1. Cu2Na in Fd-3m, #227, with the lattice vectors of NaAg2: GGA-PBEsol ν_VRH 0.056, speed of sound (longitudinal, polycrystalline) 2.656 km/s, aggregate shear-wave velocity VS 1.821 km/s, Debye temperature ΘD from the average sound velocity 217.0 K
2. cubic boron phosphide: LDA ν_VRH 0.126, HV (empirical estimate) 25.95 GPa, speed of sound (longitudinal, polycrystalline) 11.45 km/s, aggregate shear-wave velocity VS 7.488 km/s, Debye temperature ΘD from the average sound velocity 1088 K [lab value: Poisson's ratio 0.19, nanoindentation hardness 26 GPa (polycrystal, load 0.5 N, Berkovich nanoindentation), Debye temperature 950 K (calorimetric, T→0 limit from published cryogenic heat capacities)]
3. K4SnTe4 in P-43m, #215: GGA-PBEsol ν_VRH 0.313, speed of sound (longitudinal, polycrystalline) 2.412 km/s, aggregate shear-wave velocity VS 1.258 km/s, Debye temperature ΘD from the average sound velocity 122.2 K
4. cubic SrTiO3 in Pm-3m: r²SCAN ν_VRH 0.234, speed of sound (longitudinal, polycrystalline) 8.303 km/s, aggregate shear-wave velocity VS 4.891 km/s, Debye temperature ΘD from the average sound velocity 706.4 K [lab value: Poisson's ratio 0.23, longitudinal speed of sound 8.029 km/s (perovskite, cubic, 298 K, Hill average of single-crystal constants, ultrasonic pulse), transverse speed of sound 4.778 km/s (perovskite, cubic, 298 K, Hill average of single-crystal constants, ultrasonic pulse), Debye temperature 490 K]